First-principles data

| formula | symmetry | case | theory | remark | result | observed |
|---|---|---|---|---|---|---|
| N2NbY | P63/mmc | - | hybrid DFT (HSE06) | - | computed band-gap energy 0.34 eV | - |
| Nd2TeZn2 | R-3m | - | DFT (r2SCAN) | - | shear modulus 28 GPa; E 72 GPa | - |
| BaCo | R-3m | - | r²SCAN+rVV10 | - | density 5.31 g/cm^3; decomposition energy ΔEd (compound minus competing phases) 259 meV per atom; cohesive energy (E_coh) 3.35 eV/atom; DOS(EF) 0.52 per eV per atom | - |
| Ba2O9V5 | P4/mmm | - | DFT (r2SCAN) | - | shear modulus 112 GPa; E 278 GPa | - |
| M'-O4TaY | P2/c | ruthenium dopant on a tantalum site (RuTa) | the study of a defect (r²SCAN, against HSE06's band edges) | - | E_form (mid-gap Fermi level, growth conditions favoring the defect) 0.63 eV | - |
| Hf2MnSi2(111) surface | P4/mbm | - | DFT (r2SCAN) | - | surface formation energy 2.15 J/m2 | - |
| Ti7RuSi8O28 | P1 | - | r²SCAN+U | - | shear modulus 72 GPa; E 189 GPa | - |
| PdTe2Ti | P-3m1 | - | r²SCAN+rVV10 | the magnetic order is undecided | net magnetization 0.00 μB/atom | - |
| Cu2HfSe3 | Cc | - | an optimally tuned hybrid with spin-orbit coupling | - | computed band-gap energy 1.70 eV | - |
| TlCu3Se3 | R-3 | - | DFT (r2SCAN) | - | formation energy per atom -0.26 eV/atom | - |
| In7V8MoO28 | P1 | - | r²SCAN+U | - | atomic volume 13.4 Å³/atom | - |
| B2Pd13(011) surface | P-1 | - | DFT (r2SCAN) | - | surface formation energy 1.67 J/m2 | - |
| ordered Mg0.125Zn0.875Se | F-43m | gallium dopant on a magnesium site (GaMg) | a hydrogen-like model (on r²SCAN's band mass) | a hydrogen-like estimate | donor ionisation energy EC − ED calculated with HSE06 0.02 eV; HSE06 trap depth of the deepest defect level, relative to the nearest band edge 0.02 eV | - |
| NO32Sn3Ti12(11-1) surface | C2 | - | DFT (r2SCAN) | may be polar | surface formation energy 1.10 J/m2 | - |
| PdSeO4 | C2/c | - | DFT (r2SCAN) | - | energy separation to the next conduction band at the CBM 0.11 eV; smallest energy separation to the next band among states near the valence band maximum 0.06 eV; minimum eigenvalue of the hole effective-mass tensor 3.77 m₀; largest principal effective mass of holes 6.98 m₀; magnitude of the exchange splitting of the valence band edge 0.00 eV; energy separation between the highest and second-highest valence bands at the VBM k-point 0.12 eV | - |
| Li2O4PbSi | P3121 | - | hybrid DFT (HSE06) | - | computed minimum direct band gap 4.33 eV | - |
| K2MgSe2 | Ibam | - | QSGW with the vertex | - | bandgap Eg (QSGW + vertex) 4.80 eV; minimum vertical gap Eg,dir at the vertex-corrected QSGW level 5.03 eV | - |
| AuGaTi6 | Pm-3 | - | r²SCAN+rVV10 | - | formation energy per atom -0.37 eV/atom | - |
| orthorhombic CaNbO3 | - | - | DFT (r2SCAN) | - | elongation of the equilibrium crystal habit 1.06; flatness of the Wulff construction 1.03; percentage of total facet area from the dominant form in the equilibrium morphology 24 %; area-averaged γ of the equilibrium crystal shape (ECS) 1.354 J/m2; energy of formation for a particle 5 nanometres in size -2.931 eV/atom; Wulff shape sphericity Ψ 0.96 | - |
| Ag2HgO2 | P43212 | - | DFT (r2SCAN) | - | atomic volume 16.2 Å³/atom | volume 16.05 Å³/atom (diffraction) |
| BeHg3S4 | I-42m | neutral sulfur monovacancy (VS), sulfur-rich environment | r²SCAN+rVV10 | - | energy of formation 1.39 eV | - |
| Heusler AlNi2Ti(110) surface | - | - | RPBE | - | RPBE ΔE_ads(*N) -1.56 eV | - |
| Fe7MnO32P8 | Pm | - | r²SCAN+U | - | computed band-gap energy 1.85 eV | - |
| LuBiO4 | P2/c | (11-1) surface, another cut | DFT (r2SCAN) | - | surface formation energy 0.96 J/m2 | - |